DFT results

r2SCANh gives Ba2YCu4O8 (space group Cmmm) an atomic volume of 13.4 Å^3/atom. Measurements on it find a volume of 13.47 Å³/atom (diffraction).
r2SCAN+rVV10 predicts that pyrite cobalt disulphide has an atomic volume of 13.9 Å^3/atom. As measured, it has a volume of 14.16 Å³/atom (295 K, diffraction).
BEEF-vdW gives monoclinic copper germanium sulphide (space group Cc, No. 9) an atomic volume of 19.4 Å^3/atom.
r2SCAN+D4 gives face-centered cubic metallic silver an atomic volume of 17.0 Å^3/atom. When it is measured, the volume is 16.87 Å³/atom (diffraction).